When HfO2 in Pbca, orthorhombic is calculated with PBEsol, the V/N is 13.0 Å^3/atom. Measurements on it find a volume of 11.04 Å³/atom (diffraction).